## RhPCl2 [P3m1, no. 156]
HSE06 results
computed direct gap Eg^dir: 3.32 eV
computed band-gap energy (incl. SOC): 2.83 eV

## Bi2OS2 [Cmc21, no. 36]
HSE06 results
computed direct gap Eg^dir: 2.18 eV
computed band-gap energy (incl. SOC): 1.29 eV
computed lowest direct energy gap with spin–orbit effects: 1.59 eV
experiment: Bi2OS2 (tetragonal layered, CeOBiS2 type, P4/nmm): band gap 0.99 eV (powder, diffuse reflectance)

## ordered SrI1.5Br0.5 [C2/m, no. 12]
r²SCAN+rVV10 results
computed direct gap Eg^dir: 4.30 eV
computed band-gap energy (incl. SOC): 3.98 eV

## K2S2O8 [P-1]
HSE06 results
computed direct gap Eg^dir: 6.37 eV
computed band-gap energy (incl. SOC): 6.33 eV

## Sr3Sc2TeO9 [P-3m1]
HSE06 results
computed direct gap Eg^dir: 5.16 eV
computed band-gap energy (incl. SOC): 5.09 eV
computed lowest direct energy gap with spin–orbit effects: 5.17 eV

## Cs2Li2PuO4 [C2/m, no. 12]
HSE06 results
computed direct gap Eg^dir: 3.55 eV

## high-temperature cubic rubidium perchlorate
HSE06 results
computed direct gap Eg^dir: 7.24 eV
computed band-gap energy (incl. SOC): 7.24 eV

## WO(P2O7) [Pnma, no. 62]
r2SCAN results
computed direct gap Eg^dir: 2.47 eV
computed band-gap energy (incl. SOC): 2.45 eV

## molybdic anhydride [R3c, no. 161]
HSE06 results
computed direct gap Eg^dir: 3.74 eV
computed band-gap energy (incl. SOC): 3.62 eV
experiment: MoO3 (Pnma): optical gap 3.05 eV; MoO3 (orthorhombic alpha-MoO3, Pnma): smallest direct gap 3.2 eV (nanostructure, diffuse reflectance spectroscopy)

## CdRh2O4 [Fd-3m]
HSE06 results
computed direct gap Eg^dir: 2.75 eV
computed band-gap energy (incl. SOC): 2.75 eV

## Na4AgBr5 [Immm, no. 71]
r²SCAN+rVV10 results
computed direct gap Eg^dir: 3.30 eV

## BaRh2O4 [Pmmn]
HSE06 results
computed direct gap Eg^dir: 3.26 eV
computed band-gap energy (incl. SOC): 3.19 eV

## BaTa2S6 [C2/m]
HSE06 results
computed direct gap Eg^dir: 2.06 eV
computed band-gap energy (incl. SOC): 1.95 eV
computed lowest direct energy gap with spin–orbit effects: 2.06 eV

## CuAlCr4Se8 [F-43m, no. 216]
HSE06 results
computed direct gap Eg^dir: 1.23 eV

## RbCuH2F8 [C2/m]
HSE06 results
computed direct gap Eg^dir: 2.66 eV
computed band-gap energy (incl. SOC): 2.64 eV

## yttrium orthoborate [Cmcm, no. 63]
r2SCAN results
computed direct gap Eg^dir: 4.90 eV

## SrTiGe2O7 [C2, no. 5]
HSE06 results
computed direct gap Eg^dir: 4.84 eV
computed band-gap energy (incl. SOC): 4.81 eV

## C8H4FNO2 [P21/c, no. 14]
HSE06 results
computed direct gap Eg^dir: 2.85 eV
computed band-gap energy (incl. SOC): 2.80 eV

## Rb2CaHfTe4 [P2/m, no. 10]
HSE06 results
computed direct gap Eg^dir: 1.00 eV
computed band-gap energy (incl. SOC): 0.78 eV
computed lowest direct energy gap with spin–orbit effects: 0.78 eV

## Na2CaEuF8 [I-4m2, no. 119]
r2SCAN results
computed direct gap Eg^dir: 0.22 eV

## KCuCrCl6 [C2, no. 5]
r²SCAN+U+rVV10 results
computed direct gap Eg^dir: 1.42 eV

## Y2Ag2SeS3 [Cm, no. 8]
HSE06 results
computed direct gap Eg^dir: 2.02 eV
computed band-gap energy (incl. SOC): 2.01 eV

## MnIn2PaO6 [R3]
HSE06 results
computed direct gap Eg^dir: 0.20 eV

## Cs2K2SI2 [I4/mmm]
HSE06 results
computed direct gap Eg^dir: 2.52 eV
computed band-gap energy (incl. SOC): 2.49 eV
computed lowest direct energy gap with spin–orbit effects: 2.49 eV